{"formula": "MnIr₃O₈", "sg": "R-3m", "xc": "rev-vdW-DF2", "computed E_gap [eV]": 0.00}
{"formula": "BaCuNiF₆", "sg": "C2", "xc": "HSE06 hybrid DFT", "maximum local spin moment [μB]": 1.785}
{"formula": "Au₉AgIn₂", "sg": "I4/mmm", "case": "ordered I4/mmm structure with 56% unlike-atom pairs", "xc": "vdW-DF2", "remark": "doubtful: it includes the strain energy of another functional's geometry", "relative energy E_rel (reference: P4/mmm ordering) [meV per atom]": -1.280}
{"formula": "C₁₀H₁₀Au₂Cl₂N₂O₂", "sg": "P-1", "xc": "r2SCAN+rVV10", "remark": "doubtful", "reciprocal of the direction-averaged inverse hole effective mass [m₀]": 5.272}
{"formula": "GaAlAsBi", "sg": "Pmn2₁", "xc": "HSE06 hybrid DFT", "remark": "doubtful: it includes the strain energy of another functional's geometry", "formation enthalpy [eV atom⁻¹]": -0.21}
{"formula": "Hf₄NbWN₆", "sg": "Amm2", "xc": "rev-vdW-DF2", "N(E) within ~0.4 eV of E_F [states/eV per atom]": 0.319}
{"formula": "ordered InAs₀.₅Sb₀.₅", "sg": "Pmc2₁", "xc": "r2SCAN meta-GGA", "computed E_gap [eV]": 0.00, "expt.": "InAs0.5Sb0.5 (alloy, zinc blende, F-43m): band gap 0.11 eV (film, 5 K, magneto-infrared transmission)"}
{"formula": "Ag₂Sb₂MnSe₆", "sg": "C2/m", "xc": "r2SCAN meta-GGA", "bulk elastic modulus [GPa]": 49}
{"formula": "ordered Sr₀.₅Ca₀.₅As₂", "sg": "C2/m", "xc": "r2SCAN meta-GGA", "V/N [Å3/atom]": 24.8}
{"formula": "Ba₃ZnSe₄", "sg": "R-3c", "xc": "AM05", "formation enthalpy [eV atom⁻¹]": -1.78}
{"formula": "Pb4Cd2Te5Se", "sg": "C2/m", "case": "-3% biaxial strain in the (001) plane", "xc": "HSE06 hybrid DFT", "V/N [Å3/atom]": 30.7}
{"formula": "ordered W₀.₇₅Mo₀.₂₅S₂", "sg": "Imm2", "case": "P = 2 GPa", "xc": "r2SCAN+rVV10", "V/N [Å3/atom]": 17.4}